Simulation summary

HSEsol gives Ca3Fe2Si3O12 [Ia-3d] an a-axis length of 11.969 Å. In experiments on it, a = 12.048 Å (andradite, synthetic end member). PBE0 gives MgCu2-type CeAl2 an a-axis length of 8.070 Å. As measured, it has a = 8.06 Å (C15 (Cu2Mg type), diffraction). rev-vdW-DF2 gives scheelite-type SrMoO4 an a-axis length of 5.412 Å and a cell length c of 12.014 Å. When it is measured, a = 5.4 Å (powder XRD). r2SCAN+rVV10 predicts that TiAl3-type VPt3 has an a-axis length of 3.848 Å and a cell length c of 7.879 Å. Experimentally, it has a = 3.861, c = 7.824 Å (diffraction). B3LYP predicts that Cr3Ir [Pm-3n] has an a-axis length of 4.901 Å. Experiment gives it a = 4.678 Å (A15). r2SCAN+D3 gives RbFeMo2O8 [P-3m1] (remark: D3 may have made this false) an a-axis length of 5.724 Å and a cell length c of 7.626 Å. When RbFeMo2O8 (P-3m1) is measured, a = 5.69, c = 7.48 Å. optB88-vdW predicts that NbBr5 [P-1] has an a-axis length of 6.507 Å, a b of 7.093 Å, a cell length c of 9.658 Å, a unit cell angle ∠(b, c) of 108.88 deg, an interaxial angle β of 90.85 deg and an interaxial angle gamma of 116.23 deg. DFT (PBE) gives rock salt RbCl an a-axis length of 6.699 Å. Experiment gives it a = 6.56 Å (NaCl type (B1)). DFT (PBE) predicts that FeSi-type ReSi has an a-axis length of 4.798 Å. Experimentally, ReSi (P213) has a = 4.774 Å (FeSi type). optB86b-vdW predicts that tetragonal LaC2 [I4/mmm] has an a-axis length of 3.916 Å and a cell length c of 6.560 Å. When LaC2 (I4/mmm) is measured, a = 3.93, c = 6.57 Å (CaC2 type). SCAN predicts that anglesite (PbSO4) [Pnma] has an a-axis length of 8.397 Å, a b of 5.400 Å and a cell length c of 6.945 Å. In experiments on it, a = 8.48 Å (synchrotron powder XRD, on the paper's own axes). optB88-vdW predicts that BeSO4 [I-4] has an a-axis length of 4.451 Å and a cell length c of 6.960 Å. In experiments on it, a = 4.493, c = 6.894 Å (tetragonal). vdW-DF3-opt2 predicts that rhombohedral perovskite CsGeI3 has an a-axis length of 8.317 Å and a cell length c of 10.420 Å. Experimentally, CsGeI3 (R3m) has a = 8.358, c = 10.61 Å (293 K, diffraction). BLYP predicts that B20 FeGe has an a-axis length of 4.772 Å. In experiments on FeGe (P213), a = 4.7 Å (B20). rVV10 gives Re4Si7 [Cm] an a-axis length of 23.425 Å, a b of 3.180 Å, a cell length c of 8.391 Å and an interaxial angle β of 92.79 deg. MS2 predicts that HoAu3 [Pmmn] has an a-axis length of 4.952 Å, a b of 5.986 Å and a cell length c of 5.079 Å. Measurements on it find a = 4.966, b = 6.06, c = 5.086 Å (diffraction, on the paper's own axes). vdW-DF2 predicts that ZrSiS [P4/nmm] has an a-axis length of 3.639 Å and a cell length c of 8.364 Å. Experiment gives ZrSiS (P4/nmm) a = 3.544, c = 8.055 Å (tetragonal layered, powder XRD). r2SCAN+D4 gives TiBr2 [P-3m1] an a-axis length of 3.808 Å and a cell length c of 6.361 Å. In experiments on it, a = 3.629, c = 6.492 Å (CdI2 type). B3LYP gives RbClO3 [R3m] an a-axis length of 6.045 Å and a cell length c of 9.479 Å. Experimentally, it has a = 6.092, c = 8.173 Å (diffraction). AM05 gives zinc blende CdSe an a-axis length of 6.104 Å. Experiment gives CdSe (F-43m) a = 6.052 Å (cubic). BLYP gives La2MgTiO6 [P21/c] an a-axis length of 5.635 Å, a b of 5.730 Å, a cell length c of 9.781 Å and an interaxial angle β of 125.11 deg. In the lab, it shows a = 5.564 Å (powder XRD, on the paper's own axes). rev-vdW-DF2 gives pyrite-type RhSe2 an a-axis length of 6.057 Å. In experiments on it, a = 5.964 Å (C2). SCAN predicts that Ba2InSbSe5 [Cmc21] has an a-axis length of 4.317 Å, a b of 19.183 Å and a cell length c of 13.241 Å. Measurements on it find a = 4.305, b = 18.968, c = 13.034 Å (153 K, X-ray diffraction, on the paper's own axes). r2SCAN+D3 gives K2SO4 [Pnma] an a-axis length of 7.405 Å, a b of 5.688 Å and a cell length c of 9.954 Å. Measurements on it find a = 7.422, b = 5.723, c = 9.998 Å (15 K, diffraction, on the paper's own axes). B3LYP gives CsH2PO4 [P21/m] an a-axis length of 4.978 Å, a b of 6.496 Å, a cell length c of 8.144 Å and an interaxial angle β of 109.01 deg. Measurements on it find a = 7.899, b = 6.325, c = 4.89 Å (200 K, experimental value quoted from Frazer et al., on the paper's own axes). BLYP predicts that TbB2 [P6/mmm] has an a-axis length of 3.329 Å and a cell length c of 3.964 Å. In the lab, it shows a = 3.28, c = 3.86 Å (hexagonal). PBE+D3 predicts that FeTe2O5Br [P21/c] (remark: D3 may have made this false) has an a-axis length of 13.351 Å, a b of 6.635 Å, a cell length c of 14.362 Å and an interaxial angle β of 107.94 deg. r2SCAN+D3 gives ZrSnS3 [Pnma] an a-axis length of 9.307 Å, a b of 3.726 Å and a cell length c of 13.804 Å. Experiment gives it a = 9.188, b = 3.717, c = 13.839 Å (diffraction, on the paper's own axes). r2SCAN+D4 gives rock-salt TaC [Fm-3m] an a-axis length of 4.456 Å. Experiment gives it a = 4.455 Å. LAK gives Lu5Ge3 [P63/mcm] an a-axis length of 8.325 Å and a cell length c of 6.241 Å. In the lab, it shows a = 8.24, c = 6.17 Å (hexagonal). rev-vdW-DF2 gives LaTi2Al20 [Fd-3m] an a-axis length of 14.722 Å. When it is measured, a = 14.771 Å (298 K, diffraction). vdW-DF2 predicts that CaV2O6 [C2/m] has an a-axis length of 10.284 Å, a b of 3.701 Å, a cell length c of 7.294 Å and an interaxial angle β of 103.56 deg. Experiment gives CaV2O6 (C2/m) a = 10.049, b = 3.671, c = 7.033 Å (powder XRD, on the paper's own axes).